Crystal, Space group, System, Functional, Remark, Result, experimental value
orthorhombic ordered Sn0.5Ge0.5, Pmna, -0.5% biaxial strain in the (001) plane, rSCAN, -, average DOS within approximately ±0.2 eV of the Fermi level 0.069 states/eV per atom; E_strained − E_unstrained 0.427 meV per atom; mean biaxial stress (tension positive) -0.466 GPa, -
face-centered cubic platinum, -, -, DFT (PBE), -, elastic constant C44 61.46 GPa; Poisson's ratio (Voigt–Reuss–Hill average) 0.400; vL (polycrystal) 3.933 km/s; transverse wave speed cT in a polycrystalline solid 1.604 km/s; Debye characteristic temperature from elastic data 216.3 K, "C44 = 76.5 GPa (fcc), Poisson's ratio = 0.38 (293 K), longitudinal speed of sound = 4.08 km/s (polycrystal), transverse speed of sound = 1730 m/s (293 K), Debye temperature = 234 K (0 K)"
orthorhombic Cd2Se2TeZn, Immm, -, PET-OMat-S (machine-learned potential), -, G_VRH 22.19 GPa; E_Hill 58.73 GPa, -
trigonal PbS3SeW, P3m1, -, rev-vdW-DF2, -, average volume per atom 21.8 A^3/atom, -
Lu3ZrS4, Pm-3m, -, DFT-LDA, doubtful: it includes the strain energy of another functional's geometry, E_f -1.95 eV/atom, -
rhombohedral ClCu3S3Te, R3m, +1% biaxial strain in the (11-20) plane, DFT-LDA, -, calculated energy gap 0.48 eV, -
trigonal TiO2 (titanium dioxide), P3221, -, PW91, -, average volume per atom 19.4 A^3/atom, TiO2 (P42/mnm): volume = 10.38 Å³/atom (diffraction)
MgY2NiAu, Cmmm, -, DFT (PBEsol), -, average DOS within approximately ±0.2 eV of the Fermi level 0.744 states/eV per atom, -
hexagonal AuCSc, P63mc, -, DFT (PBE), -, directionally averaged hole effective mass (harmonic mean) 0.285 m0, -
MoTe2 (molybdenum ditelluride), -, two-dimensional structure, DFT-LDA, -, electron affinity 3.92 eV, -
tetragonal LaCuOS (lanthanum copper oxysulfide), P4/nmm, -, PBE0, -, calculated energy gap 3.58 eV, "band gap = 3.1 eV (ZrCuSiAs type, direct)"
rhombohedral ordered PbS0.75Se0.25, R-3m, at 1.5 GPa, DFT (PBE), -, average volume per atom 27.1 A^3/atom, -
CuF2, -, "sheet, +2.4% biaxial strain in its plane", PBEsol+U, -, VBM depth below vacuum 8.73 eV, -
Si5C2Ge3, I-4m2, +3% biaxial strain in the (001) plane, DFT (PBE), -, average DOS within approximately ±0.2 eV of the Fermi level 0.085 states/eV per atom; E_strained − E_unstrained 15.99 meV per atom; mean biaxial stress (tension positive) 5.180 GPa, -
tetragonal potassium niobate, -, -2.25% uniaxial strain along [110], r2SCAN+D3(BJ)-ATM, -, average volume per atom 12.8 A^3/atom, unstrained KNbO3 (P4mm): volume = 12.98 Å³/atom (diffraction)
orthorhombic ordered Zr0.25Ti0.75O2, C222, -1% uniaxial strain along [001], GFN1-xTB (tight binding), -, E_strained − E_unstrained 0.532 meV per atom; tension-positive uniaxial stress -1.587 GPa, -
cubic GeTa, F-43m, -, DFT (PBEsol), -, density ρ 8.726 g/cm³; average distance from each atom to its closest neighbor 2.502 Å; a 5.779 Å; mean bond length between the Ta site and its 4 nearest neighbours 2.502 Å, -
rhombohedral LuRbSe2, R-3m, +3% uniaxial strain along [0001], DFT (PBEsol), -, average volume per atom 29.4 A^3/atom, "unstrained LuRbSe2 (R-3m): volume = 29.06 Å³/atom (153 K, diffraction)"
GeSb2Te4 (GST124), -, "two-dimensional structure, on the lattice of SnSb2Te4", HSE06@PBE, -, calculated energy gap 1.02 eV, -
trigonal C6Mo3TaW2, P3m1, -, DFT (PBEsol), -, E_f -0.26 eV/atom, -
Na2ZnVF7, Imma, -, r2SCAN meta-GGA, -, magnetization M 0.18 Bohr magnetons per atom, -
orthorhombic ordered Hf0.5Ti0.5O2, Pmmm, +4.5% shear strain between [001] and [100], PET-OMat-S (machine-learned potential), -, E_strained − E_unstrained 7.529 meV per atom; shearing stress 4.532 GPa, -
tetragonal ordered Cs0.5Rb0.5, P4/mmm, +1% biaxial strain in the (100) plane, PW91, -, average DOS within approximately ±0.2 eV of the Fermi level 0.987 states/eV per atom; mean Fermi velocity ⟨vF⟩ 4.565 10⁵ m/s; E_strained − E_unstrained 0.246 meV per atom; mean biaxial stress (tension positive) 0.052 GPa, -
orthorhombic YNbO4 (yttrium niobate), Cmmm, at 7.5 GPa, DFT (PBE), -, longest Y bond length in the first coordination shell 2.252 Å; relative volume variation -4.090 %, -
10H-zinc sulfide, P63mc, +2% biaxial strain in the (10-10) plane, DFT (PBE), -, calculated smallest direct gap 1.810 eV, "unstrained ZnS (sphalerite, F-43m): band gap = 3.6 eV"
triclinic ordered Hf0.25Zr0.75S2, P1, -, GFN1-xTB (tight binding), -, average volume per atom 21.2 A^3/atom, -
monoclinic InS3Sb, C2/m, -, PBEsol+D3(BJ), doubtful: it includes the strain energy of another functional's geometry, E_f -0.53 eV/atom, -
Pb3ZrTi2O9, Cmmm, -, DFT (PBEsol), -, average volume per atom 12.8 A^3/atom, -
orthorhombic Co2O4Ru, Imma, -, DFT (PBE), -, magnetization M 0.38 Bohr magnetons per atom, -
omega-Nb, P6/mmm, -, GFN1-xTB (tight binding), -, minimum optical phonon frequency ω_min at the Γ point (imaginary modes negative) -121.6 cm-1, -
trigonal Ge3Si2Sn, P3m1, +1% biaxial strain in the (0001) plane, DFT (PBEsol), -, average volume per atom 24.0 A^3/atom, -
cubic PbVO3, Pm-3m, spins ferromagnetic, HSE03, -, maximum atom-resolved spin moment 0.929 μ_B, -